Simulation summary

We ran GGA-PBEsol on Ga5AlSb6 [Cm] and found that its cell parameter a is 14.36 Å, its length of lattice vector b is 4.333 Å, its unit cell dimension c is 12.23 Å, its mass per unit volume is 5.336 g/cm^3, its average nearest-neighbour interatomic distance is 2.648 Å and its angle β between the conventional lattice vectors a and c is 115.2 degrees. We ran vdW-DF-cx on MgZnO2 [R-3m] and found that its V/N is 10 Å³ per atom. When ullmannite (NiSbS) (+1.6% (001) biaxial strain) is calculated with GGA-PBEsol, the V/N is 17 Å³ per atom. In experiments on unstrained NiSbS (P213), the volume is 16.95 Å³/atom (diffraction). When hafnium tin oxide (HfSnO4) [R-3m, #166] (P = 15 GPa) is calculated with SevenNet-l3i5 (machine-learned potential), the V/N is 10 Å³ per atom. When LuGa2AlS6 [R3] is calculated with LDA, the E_f is -1.1 eV/atom. We ran GGA-PBEsol on In2AlP2As [Imm2] (-1% uniaxial strain along [010]) and found that its conduction-band effective mass is 0.08 mₑ. When tantalum niobium oxide (TaNbO5) [Imma, #74] is calculated with HSEsol, the computed band gap Eg is 3.1 eV. When vanadium iron carbide (VFeC) [P3m1, #156] is calculated with revPBE, the V/N is 10 Å³ per atom. We ran SevenNet-l3i5 (machine-learned potential) on ordered Sc0.75Al0.25N [Pm, #6] (at the lattice parameters of In3AlN4) and found that its bulk modulus is 109 GPa. We ran rSCAN on AgInSi2O6 [I-42m, #121] and found that its computed minimum direct band gap is 1.742 eV. We ran PET-OMat-S (machine-learned potential) on hafnium tantalum niobium carbide (HfTaNbC3) [P-3m1, #164] (P-3m1 ordering, 33% unlike pairs) and found that its shear modulus (VRH average) is 180.4 GPa, its Hill-averaged Young's modulus is 443.6 GPa, its highest Γ-point phonon frequency of the simulation cell is 680.4 cm-1, its ΔE vs. P3m1 order is 3.817 meV/atom, its Poisson's ratio (Voigt–Reuss–Hill average) is 0.229 and its polycrystalline longitudinal elastic wave velocity vl is 6.665 km s⁻¹. We ran mBJ on ordered Sn0.5Ge0.5S2 [I-4, #82] (+0.8% uniaxial deformation along [100]) and found that its conduction-band effective mass is 0.56 mₑ. When Ta2W2Se5Te3 [P3m1] is calculated with rev-vdW-DF2, the E_f is -0.5 eV/atom. When B19 PtTi (at the lattice parameters of MoPt) is calculated with GGA-PBEsol, the density of states within about 0.2 eV of the Fermi energy is 0.986 states/eV per atom, the average Fermi velocity is 3.349 10⁵ m/s, the ħω_p (directional average) is 5.066 eV and the ρ0λ averaged over transport directions is 8.468 10⁻¹⁶ Ω m². When platinum nickel germanide (PtNi3Ge4) [Pm, #6] (+0.5% (100) biaxial strain) is calculated with GGA-PBE, the cell parameter a is 5.439 Å, the length of lattice vector b is 3.582 Å, the unit cell dimension c is 6.006 Å, the mass per unit volume is 9.389 g/cm^3, the average nearest-neighbour interatomic distance is 2.396 Å and the minimum distance from Pt to its nearest neighbors is 2.459 Å. When intermetallic IrCuAl4 [P4/mmm, #123] is calculated with MACE-MPA-0 (machine-learned potential) (remark: without LO-TO splitting), the ω_max(Γ) is 350 cm-1. We ran PW91 on Tl3Al [P-6m2] (at 2 GPa) and found that its average Fermi velocity is 9.040 10⁵ m/s. We ran r²SCAN on intermetallic CoAgAl2 [P4/mmm, #123] ((001)-plane biaxial strain: -3.6%, cell clamped out of plane) and found that its magnetization M is 0.1 μB/atom. We ran PET-MAD-S 1.6 (machine-learned potential) on Ge5HfN8 [I-4, #82] and found that its V/N is 12 Å³ per atom. When LaTiNSe2 [I212121] is calculated with MACE-MPA-0 (machine-learned potential), the V/N is 20 Å³ per atom. We ran PET-OMat-S+D3(BJ) (machine-learned potential) on Ti3SnN4Cl4 [Cmm2, #35] and found that its V/N is 17 Å³ per atom. We ran LDA on a sheet of GeSSe (+1.2% in-plane uniaxial strain perpendicular to the shortest lattice vector) (remark: doubtful) and found that its work function Φ is 5.6 eV. When cadmium mercury zinc sulfide (CdHgZn6S8) [P3m1, #156] (under +4.5% shear between [11-20] and [1-100]) is calculated with PET-OMAD-S (machine-learned potential), the strain energy Es is 3.393 meV/atom and the tangential stress is 1.180 GPa. We ran r²SCAN on lanthanum yttrium niobium oxide (LaYNb2O8) [P2, #3] (+1.5% (100) biaxial strain) and found that its V/N is 13 Å³ per atom. We ran GGA-PBEsol on a sheet of Ge5SiP6 (biaxial strain ε∥ = +2.4%) and found that its electron affinity (EA) is 4.3 eV. We ran GGA-PBEsol on ordered Ga0.75Al0.25As [P3m1, #156] ((0001)-plane biaxial strain: +1.5%, cell clamped out of plane) and found that its computed band gap Eg is 0.4 eV. In experiments on Ga0.75Al0.25As (alloy, F-43m), the band gap is 1.81 eV (film, 300 K, direct, reflectivity). We ran r²SCAN on ordered Hf0.25Ti0.75Si [Pmmm, #47] ((001)-plane biaxial strain: +4.5%, cell clamped out of plane) and found that its average nearest-neighbour interatomic distance is 2.702 Å, its minimum distance from Hf to its nearest neighbors is 2.763 Å and its maximum first-shell bond length around hafnium is 2.966 Å. When cesium manganese palladium fluoride (Cs4MnPd3F12) [R-3m, #166] is calculated with r²SCAN, the maximum atom-resolved spin moment is 4.420 μB. We ran SevenNet-l3i5 (machine-learned potential) on barium lead tin oxide (BaPbSn2O6) [P4/mmm, #123] (-3% uniaxial deformation along [110]) and found that its V/N is 14 Å³ per atom. We ran GGA-PBEsol on β-Ga2O3 [C2/m, #12] (+1% uniaxial deformation along [010]) and found that its maximum first-shell bond length around oxygen is 2.092 Å and its mean strain normal to the load axis is -0.280 %. We ran PET-OMat-S (machine-learned potential) on ZrTiWN3 [P3m1] and found that its V/N is 11 Å³ per atom. When hexagonal ZrP is calculated with GGA-PBEsol, the density of states within about 0.2 eV of the Fermi energy is 0.278 states/eV per atom.